Simulation summary

Q: What does DFT (r2SCAN) give for Ba1 Ni2 O8 P2 (space group R3̄)?
A: The volume is 12.0 Å3/atom.
As measured, Ba1 Ni2 O8 P2 (R-3) has a volume of 11.91 Å³/atom (diffraction).

Q: What does DFT (PBE) give for Al1 Dy1 Ir2 Si1 (space group P4/nmm) (remark: 4f levels left out)?
A: The calculated electronic band gap is 0.00 eV.

Q: What does G0W0@r2SCAN give for C1 I2 La1 Y1 (space group R3m) (start: r²SCAN)?
A: The lowest direct QP gap from one-shot GW starting from r2SCAN is 1.38 eV and the r2SCAN-based G0W0 direct–fundamental gap difference is 0.00 eV.

Q: What does DFT (r2SCAN) give for Co3 Mn1 Se8 (space group R3̄)?
A: The density is 6.55 g/cm3, the E_hull (compound itself excluded from the hull) is 51 meV/atom, the E_coh is 3.50 eV per atom and the total density of states (TDOS) at E_F is 0.29 per eV per atom.

Q: What does DFT (PBE) give for Er1 Pt2 Si1 (space group R3̄m)?
A: The density is 13.93 g/cm3, the E_hull (compound itself excluded from the hull) is 150 meV/atom and the total density of states (TDOS) at E_F is 0.40 per eV per atom.

Task: estimate the RPBE result for Sb3 Zr5 (space group P6₃/mcm) (compare: elements).
Answer: volume V from the Hammer–Hansen–Nørskov functional (RPBE) 23.09 Å3/atom, RPBE formation energy -0.647 eV per atom and maximum local magnetic moment (RPBE) 0.00 Bohr magnetons

Q: What does hybrid DFT (HSE06) give for F4 Li1 Ru1 (space group P2₁/c)?
A: The calculated electronic band gap is 2.83 eV.

Q: What does DFT (r2SCAN) give for Fe2 Ge2 Lu1 (space group I4/mmm)?
A: The ΔH_f is -0.42 eV per atom.